Simulation summary

## monoclinic Cu2ZnSiSSe3 [Cm, No. 8]
r²SCAN results
density ρ: 5.014 g/cm³
⟨dNN⟩: 2.268 angstrom
unit-cell parameter a: 7.670 angstrom
cell length b: 7.731 angstrom
cell length c: 6.656 angstrom
∠(a, c) of the conventional cell: 124.8 deg

## orthorhombic CClF3 [Cmc2_1, No. 36], at 4 GPa
r2SCAN+D4 results
calculated minimum vertical band gap: 7.511 eV

## Fe2CoNi2Ir7 [Cmm2]
r²SCAN results
electronic density of states near the Fermi level (within about 0.4 eV): 1.025 states/eV per atom
spin polarisation in the vicinity of the Fermi level: -4.55 %
largest local spin magnetic moment μ_spin: 3.005 μ_B

## orthorhombic Cs4Sr2Cl4IBr3 [Amm2, No. 38]
r²SCAN results
remark: doubtful
hole effective mass (harmonic mean over directions): 2.264 m_e

## Ba2Al3FeO8 [P3]
GGA-PBEsol results
ΔEf: -2.7 eV per atom

## triclinic CsTlIn2ICl3 [P1, No. 1], P1 order with 45% unlike pairs
DFT-LDA results
remark: doubtful: it includes the strain energy of another functional's geometry
ΔE relative to the Pm configuration: -32.02 meV atom⁻¹

## Ag2CdSiS3Te [Cm]
PET-MAD-S 1.6 (machine-learned potential) results
ΔEf: -0.5 eV per atom

## hexagonal NbS [P-6m2, No. 187], +0.75% uniaxial strain along [1-100]
SCAN+rVV10 results
cell volume per atom: 15 Å3/atom
lab value: unstrained NbS (P-6m2): volume = 15.55 Å³/atom (diffraction)

## tetragonal Zr6In2N [P4/mmm, No. 123]
GGA-PBEsol results
electronic density of states near the Fermi level (within about 0.2 eV): 0.999 states/eV per atom

## VTe5 [Cmcm]
r2SCAN+rVV10 results
electronic density of states near the Fermi level (within about 0.4 eV): 0.266 states/eV per atom
spin polarisation in the vicinity of the Fermi level: 47.09 %
modulus of rigidity (Hill average): 10.72 GPa
VRH-averaged elastic modulus E: 28.20 GPa
largest local spin magnetic moment μ_spin: 1.608 μ_B
Poisson's ratio (Voigt–Reuss–Hill average): 0.316

## tetragonal MgCdY6Zn4 [P4/mmm, No. 123]
HSE results
calculated energy gap: 0.0 eV

## FeC4N6 [P42/mnm]
SCAN+rVV10 results
electron effective mass: 5.21 m_e